formula	space group	case	measured	theory	result
As₂H₄NiO₈	P2/c, No. 13	-	-	r²SCAN+U	total magnetic moment per atom 0.00 Bohr magnetons per atom
Na2Ba3Bi2Zn2Zr2O7	I4/mmm	-	-	a learned potential, on slabs that it relaxed and DFT didn't	weighted surface energy ⟨γ⟩ from the Wulff construction (slabs optimised with an ML potential, not with DFT) 0.64 J/m2; relative area of the predominant {hkl} family on the equilibrium crystal shape (ECS), from MLIP-optimized slabs without DFT reoptimization 46 %; equilibrium crystal shape (ECS) flatness (slabs relaxed by ML potential, not DFT) 1.81; Wulff shape elongation (MLIP-relaxed slabs, no DFT relaxation) 1; equilibrium morphology sphericity (slabs optimised by ML potential, not by DFT) 0.85
AlZn₂Zr	P4/mmm, No. 123	(100) face	-	r²SCAN	surface energy 1.88 J/m2
As₃Ga₇O₁₈	P1̄, No. 2	-	-	HSE06	calculated smallest direct band-gap energy Eg,dir 3.56 eV; calculated band gap with SOC 3.56 eV
Ca₂IrO₆Ta	P2₁/c, No. 14	-	-	PBEsol	formation enthalpy -2.50 eV atom⁻¹
Al₂AuLu	P4/mmm, No. 123	-	-	PBEsol	compression modulus 102 GPa
Al₃CdGa₃₂N₃₆	P3m1, No. 156	-	-	r²SCAN	formation enthalpy -0.68 eV atom⁻¹
AuO₃P	C2/c, No. 15	-	-	r²SCAN+rVV10	density ρ 6.06 g/cm3; energy above the convex hull of competing phases 72 meV atom⁻¹; cohesive energy Ec 4.70 eV atom⁻¹
Os₃Ti₂V	P3̄m1, No. 164	interstitial hydrogen atom (Hᵢ)	-	r²SCAN	H–host binding energy for a single guest atom -0.75 eV; relaxation volume of one H interstitial 3.9 Å^3; net spin moment change of the simulation cell after inserting one hydrogen atom -2.64 μB
AsPt₂	P6₃/mmc, No. 194	(112̄2) face	-	r²SCAN	surface energy 1.15 J/m2
HfTe₂	Fd3̄m, No. 227	-	-	r²SCAN+rVV10	total magnetic moment per atom 0.00 Bohr magnetons per atom
Mg₂₀O₂₆Ti₇	R3m, No. 160	-	-	r²SCAN	density ρ 4.05 g/cm3; energy above the convex hull of competing phases 60 meV atom⁻¹; cohesive energy Ec 5.48 eV atom⁻¹
LaZn3Al2	Cmmm	-	-	r²SCAN	total magnetic moment per atom 0.00 Bohr magnetons per atom
Li3Ba3Sm2ScO9	C2/c	-	-	r²SCAN+rVV10	shear modulus of elasticity 50 GPa; tensile modulus 128 GPa
ordered TiCuGe₀.₅Si₀.₅	I4mm, No. 107	slab: large	-	r²SCAN	r²SCAN ΔE_ads(H) -0.42 eV
NiO₁₄Re₂TeZn₂	P3̄, No. 147	-	-	r²SCAN+rVV10	volume 12.5 Å³/atom
Be₈BiPbSi₈Zr₉	P2/m, No. 10	-	-	r²SCAN	compression modulus 110 GPa
Ba2BiAlS5	Pnma	(010) surface	-	r²SCAN+rVV10	surface energy 0.55 J/m2
MgHfGe3O9	R-3	neutral O vacancy	-	r²SCAN	change in net magnetic moment per vacancy 0.00 μB
C₄Hf₂ScTa	R3̄m, No. 166	-	-	r²SCAN	shear modulus of elasticity 178 GPa; tensile modulus 428 GPa
β-OPb	Pbcm, No. 57	-	OPb (P4/nmm): smallest direct gap 2.84 eV (300 K, optical absorption)	HSE06	calculated smallest direct band-gap energy Eg,dir 3.14 eV
GeTi₂	P4/nmm, No. 129	-	-	r²SCAN	shear modulus of elasticity 63 GPa; tensile modulus 163 GPa
AlMnPt₂	I4/mmm, No. 139	-	-	r²SCAN	density ρ 13.51 g/cm3; energy above the convex hull of competing phases 28 meV atom⁻¹; cohesive energy Ec 5.45 eV atom⁻¹; DOS at the Fermi level 0.26 per eV per atom
AsBC₃₉Si₃₉	P1, No. 1	-	-	r²SCAN	r2SCAN electronic dielectric constant 6.76